DFT results

PBEsol run on LaHg2 (P6/mmm) (remark: without LO-TO splitting) finished: highest zone-center phonon frequency = 118 cm-1
rev-vdW-DF2 run on half-Heusler TiNiSn, biaxially strained by +0.75% in the (001) plane (remark: without LO-TO splitting) finished: highest zone-center phonon frequency = 241 cm-1; vs experiment: unstrained TiNiSn (F-43m): highest zone-centre phonon = 255 cm⁻¹ (Raman spectroscopy)
PBEsol run on BN, sheet, -1% biaxial strain in its plane (remark: without LO-TO splitting) finished: highest zone-center phonon frequency = 1416 cm-1
PBE run on TiPtSn intermetallic (F4̄3m), at the lattice parameters of TiPtGe (remark: without LO-TO splitting) finished: highest zone-center phonon frequency = 263 cm-1
PBEsol run on zinc-blende BP (F-43m) (remark: without LO-TO splitting) finished: highest zone-center phonon frequency = 810 cm-1; vs experiment: highest zone-centre phonon = 794 cm⁻¹ (zinc blende, 300 K, Raman scattering)
PET-OMAD-S (machine-learned potential) run on Cd5PbSe6 (P-3m1) (remark: without LO-TO splitting) finished: highest zone-center phonon frequency = 157 cm-1
CHGNet 0.3.0 (machine-learned potential) run on strontium lead manganese oxide (Sr₂PbMnO₆) (P3̄m1) (remark: not the ground state; without LO-TO splitting) finished: highest zone-center phonon frequency = 578 cm-1
SevenNet-0 (machine-learned potential) run on Nb1 O6 Sb1 Sn2 (P4/mmm) (remark: without LO-TO splitting) finished: highest zone-center phonon frequency = 596 cm-1